formula	symmetry	method	result	lab value
TaNbN	P3m1	DFT (PBE)	volumetric mass density 11.65 g/cm³; average nearest-neighbor distance ⟨dNN⟩ 2.174 Å; a 3.125 Å; lattice parameter c 4.851 Å; average distance from the N site to its 6 nearest neighbors 2.176 Å	-
B3AlP4	P-4m2	DFT (PBEsol)	volumetric mass density 2.818 g/cm³; average nearest-neighbor distance ⟨dNN⟩ 2.030 Å; a 3.323 Å; lattice parameter c 9.782 Å; average distance from the B site to its 4 nearest neighbors 1.995 Å	-
cotunnite-type BaI2	-	r2SCAN+D3(BJ)	volumetric mass density 5.146 g/cm³; average nearest-neighbor distance ⟨dNN⟩ 3.515 Å; a 8.907 Å; b 5.293 Å; lattice parameter c 10.71 Å; smallest separation between any barium atom and another atom 3.452 Å	density 5.15 g/cm³ (orthorhombic, 298 K), a = 8.922, b = 5.304, c = 10.695 Å (quoted from Brackett et al., on the paper's own axes)
NaGe3	Pm-3m	DFT (PBEsol)	volumetric mass density 5.292 g/cm³; average nearest-neighbor distance ⟨dNN⟩ 2.990 Å; a 4.228 Å; average distance from the Ge site to its 12 nearest neighbors 2.990 Å	-
Fe2Co4InPb	R-3m	DFT (PBE)	volumetric mass density 10.05 g/cm³; average nearest-neighbor distance ⟨dNN⟩ 2.573 Å; a 4.271 Å; lattice parameter c 21.01 Å; average distance from the Pb site to its 8 nearest neighbors 2.632 Å	-
MgCu5O6	Cm	DFT (PBE)	volumetric mass density 5.171 g/cm³; average nearest-neighbor distance ⟨dNN⟩ 1.947 Å; a 16.41 Å; b 3.256 Å; lattice parameter c 5.268 Å; lattice angle β of the conventional cell 91.93 degrees	-
NiCuSnBi	P3m1	DFT (PBE)	volumetric mass density 9.479 g/cm³; average nearest-neighbor distance ⟨dNN⟩ 2.607 Å; a 4.185 Å; lattice parameter c 5.197 Å; average distance from the Ni site to its 8 nearest neighbors 2.672 Å	-
Al6Se7	P21/m	DFT (PBEsol)	volumetric mass density 4.427 g/cm³; average nearest-neighbor distance ⟨dNN⟩ 2.527 Å; a 8.721 Å; b 3.785 Å; lattice parameter c 16.51 Å; lattice angle β of the conventional cell 100.3 degrees	-
fcc In	-	DFT (PBEsol)	volumetric mass density 7.501 g/cm³; average nearest-neighbor distance ⟨dNN⟩ 3.300 Å; a 4.667 Å; average distance from the In site to its 12 nearest neighbors 3.300 Å	In (distorted fcc, I4/mmm): density 7.3 g/cm³
Bi2Te3	R-3m	PBE+D3(BJ)	volumetric mass density 7.901 g/cm³; average nearest-neighbor distance ⟨dNN⟩ 3.103 Å; a 4.387 Å; lattice parameter c 30.30 Å; average distance from the Bi site to its 6 nearest neighbors 3.155 Å	density 7.8587 g/cm³, a = 4.385, c = 30.483 Å (tellurobismuthite)
GeTi2O6	C222	DFT (PBEsol)	volumetric mass density 2.594 g/cm³; average nearest-neighbor distance ⟨dNN⟩ 1.770 Å; a 5.658 Å; b 9.687 Å; lattice parameter c 6.174 Å; average distance from the Ti site to its 4 nearest neighbors 1.804 Å	-
HS	P41212	r2SCAN+D3(BJ)	volumetric mass density 1.735 g/cm³; average nearest-neighbor distance ⟨dNN⟩ 1.354 Å; a 4.310 Å; lattice parameter c 13.63 Å; average S-site bond length (first coordination sphere) 1.354 Å	-